Pd8Au2S in P-1
functional: r2SCAN meta-GGA
enthalpy of formation: -0.12 eV per atom

ThRh₂ in P6₃/mmc, No. 194
functional: r2SCAN meta-GGA
volume-normalized absorption cross section of a small nanosphere in water (400–700 nm): 8.9 μm²/μm³
volume-normalized absorption cross section of a small nanosphere in water (700–1350 nm): 2.8 μm²/μm³

C₅H₉BCl₃CuNO₃ in Cc, No. 9
functional: r2SCAN+rVV10
cell volume per atom: 11.0 Å³/atom
lab value: volume 11.38 Å³/atom (100 K, diffraction)

Sc₃MgIr₄ in R3̄m, No. 166
functional: r2SCAN meta-GGA
unscreened Drude plasma energy: 6.03 eV
lowest bulk plasmon energy: 12.72 eV
plasmonic quality factor −ε1/ε2 at 633 nm: 0.57
solar-weighted absorptance of an optically thick sample: 38 %
daylight transmission at 10 nm thickness: 36 %
width of the hyperbolic frequency range: 0.00 eV

CaBi₂O₄ in Cm, No. 8
functional: HSE06 hybrid DFT
calculated minimum direct band gap: 2.95 eV
calculated Eg^SOC: 2.13 eV
calculated minimum direct band gap with spin-orbit coupling: 2.39 eV

Ac2SbH3 in C2/m
functional: r2SCAN meta-GGA
calculated E_gap: 1.23 eV

NaGa(SeO₃)₂ in Pnma, No. 62
functional: r2SCAN meta-GGA
ρ_calc: 4.43 g/cm3

BaTe in P6₃/mmc, No. 194
functional: r2SCAN+rVV10 shifted to the HSE06 gap
refractive index at 589 nm (E ⊥ c): 2.50
RI at 589 nm (along c): 2.53
lab value: BaTe (Fm-3m): refractive index 2.44 (at 589 nm)